DFT results

HSE06 hybrid DFT run on CaCuP [P6₃/mmc, No. 194] finished: calculated bandgap energy = 0.42 eV [experiment: CaCuP (hexagonal, planar Cu-P sheets, P63/mmc): band gap 0.9 eV (film, optical transmission and reflection)]